First-principles data

crystal; space group; experiment; method; atomic volume [A^3/atom]
WGeSi; #107; -; PBE; 14.6
AlTaO4; #12; volume 11.73 Å³/atom (diffraction); PBE; 12.0
W; -; volume 15.85 Å³/atom (298 K, diffraction); PBE; 16.1
ordered Al0.625In0.125Ga0.25P0.25As0.75; #6; -; PBEsol; 22.8
Al; Fm-3m; volume 16.41 Å³/atom (diffraction); PBE+D3(BJ); 15.7
ordered InAl0.5Ga0.5S3; #146; -; PET-OMat-S+D3(BJ) (machine-learned potential); 19.7
ferroelectric LiNbO3; -; volume 10.62 Å³/atom (293 K, diffraction); PBEsol; 10.5
Ga5SbP6; P1; -; PBEsol; 20.9
ZnSnN2; #160; -; LDA; 13.3
CePdBi; #216; -; PBE; 27.0
Ni2GaAs; #31; -; PBE; 13.8
CsCl-type SrCd; -; volume 32.07 Å³/atom (diffraction); PET-OMAD-S (machine-learned potential); 31.2
PtNiAl2; #31; -; SevenNet-0 (machine-learned potential); 14.0
ordered Al0.125In0.25Ga0.625As; #8; -; MACE-MPA-0 (machine-learned potential); 25.1
MnFePdNi; #99; -; PBEsol; 12.5
Bi4Te3Se3; R-3m; -; r2SCAN+D3(BJ); 31.9
ordered InSb0.75P0.25; #215; -; LDA; 31.4
ordered Ga0.5Al0.5Sb; #8; -; PBEsol; 22.8
La2Pt2BiSb; #115; -; PBE; 27.9
Hf4AgZnAl6; #12; -; PBEsol; 16.9
Ga2S3; #148; Ga2S3 (Cc): volume 21.34 Å³/atom (294 K, diffraction); r2SCAN+rVV10; 18.5
Ir; -; volume 14.15 Å³/atom (diffraction); r2SCAN; 14.3
ZnHgSSe; R3m; -; Stillinger-Weber (force field); 24.0
ordered Sn0.125Si0.375Ge0.5; #215; -; AM05; 23.2